DFT results

[SevenNet-l3i5+D3(BJ) (machine-learned potential)] GaB4As3PSb (space group No. 1), +2% isotropic strain within the (100) plane: V/N = 15 A^3/atom
[PBEsol] BaMg2Si2O7 (space group C2/c): V/N = 13 A^3/atom; vs lab value: volume 13.19 Å³/atom (diffraction)
[PET-MAD-S 1.6 (machine-learned potential)] AlB4P3As2 (space group No. 160): V/N = 14 A^3/atom
[PET-MAD-S 1.6 (machine-learned potential)] Ta2Ge (space group I4/mcm): V/N = 17 A^3/atom
[PBEsol] Ag7Cu2 intermetallic (space group No. 139): V/N = 15 A^3/atom
[HSE06] ThSi2-type YSi2: V/N = 19 A^3/atom; vs lab value: YSi2 (P6/mmm): volume 17.53 Å³/atom (diffraction)
[PBEsol] strontium barium niobium oxide Sr2BaNbO6 (space group No. 12): V/N = 16 A^3/atom
[PBEsol] P3Cl14Br (space group No. 87), ε_[110] = -2%, uniaxial: V/N = 26 A^3/atom
[r²SCAN] Y2CN2O2 (space group P63/mmc): V/N = 14 A^3/atom
[MACE-MPA-0 (machine-learned potential)] V2Cu3 intermetallic (space group No. 139): V/N = 13 A^3/atom
[PBEsol] iron phosphide Fe2P (space group No. 140): V/N = 11 A^3/atom; vs lab value: Fe2P (P-62m): volume 11.46 Å³/atom (295 K, diffraction)
[PET-OMat-S (machine-learned potential)] ordered Sc0.75In0.25N (space group No. 221), +1% isotropic strain within the (001) plane: V/N = 12 A^3/atom